Simulation summary

Stillinger-Weber (force field) predicts that ordered HgS$_{0.4}$Se$_{0.4}$Te$_{0.2}$ (Imm2) has a wavenumber of the lowest-lying optical phonon at the Brillouin zone centre (negative if imaginary) of 37.83 1/cm. LAK predicts that InVTe$_{4}$ (P2$_{1}$/m) (no spin) (remark: doubtful: it includes the strain energy of another functional's geometry) has an energy difference E − E$_{FM}$ (reference initialized as FM) of 518.3 meV per V atom. DFT-PBE predicts that Li$_{7}$NbO$_{6}$ (R3) (-1% biaxial strain in the (0001) plane) has a theoretical E$_{g}$ of 3.81 eV. DFT-PBE gives Ga$_{2}$AlN$_{3}$ (P3m1) (P3m1 order with 17% unlike pairs) a theoretical E$_{g}$ of 2.19 eV. Measurements on Ga2AlN3 (alloy, P63mc) find a band gap of 4.09 eV (film, photoluminescence peak). HSE06@PBE predicts that SrSi$_{6}$N$_{8}$ (Imm2) has a theoretical E$_{g}$ of 4.49 eV. In the lab, it shows a band gap of 3.6 eV (powder, diffuse reflectance edge). PW91 predicts that WVC$_{2}$ (Pmm2) has a theoretical E$_{g}$ of 0.00 eV. PET-OMAD-S (machine-learned potential) gives GaNbC2 (P3m1) a formation energy of 0.41 eV atom⁻¹. PBE+D3(BJ) predicts that WVS3Se (P3m1) has a volume per atom of 17.6 A^3/atom.